crystal  symmetry  system  theory  remark  result  experiment
rutile SnO$_{2}$  -  -  PET-OMat-S+D3(BJ) (machine-learned potential)  -  volume 12.4 Å³/atom  volume = 11.92 Å³/atom (diffraction)
InAlPSb  P$\bar{4}$m2  -  LDA  -  calculated smallest direct gap 0.197 eV  -
Pb$_{2}$AlNbO$_{6}$  Fm$\bar{3}$m  -  SevenNet-l3i5 (machine-learned potential)  -  shear modulus (Hill average) 78.25 GPa; Young's modulus (Hill average) 203.4 GPa; elastic constant C11 253.2 GPa; elastic constant C12 127.0 GPa; elastic constant C44 90.38 GPa; highest zone-centre vibration of the computed cell 781.5 cm⁻¹  -
MgAl2O4  Cmcm  -0.5% uniaxial strain along [001]  evGW0@r2SCAN  -  calculated band gap 8.69 eV  -
CaMgW$_{2}$O$_{8}$  I$\bar{4}$  -  PBEsol  doubtful: the cell is unstable against strain in DFT  shear modulus (Hill average) 13.58 GPa; Young's modulus (Hill average) 38.78 GPa; Poisson's ratio (Hill average) 0.428; longitudinal speed of sound in a polycrystal 4.051 km/s; transverse speed of sound in a polycrystal 1.440 km/s; elastic Debye temperature 213.8 K  -
Pt$_{2}$Al  Fm$\bar{3}$m  -  BLYP  -  density of states within about 0.2 eV of the Fermi level 0.288 states/eV per atom; mean Fermi velocity 10.16 10⁵ m/s  -
ordered Cd$_{0.25}$Hg$_{0.75}$Te  I$\bar{4}$2m  +4.5% [001]/[110] shear strain  r2SCAN  -  lowest optical phonon at the zone centre (negative if imaginary) 17.61 cm⁻¹  -
NbFe$_{5}$  F$\bar{4}$3m  under 6 GPa pressure  PBEsol  without LO-TO splitting  top optical phonon 452 cm-1  -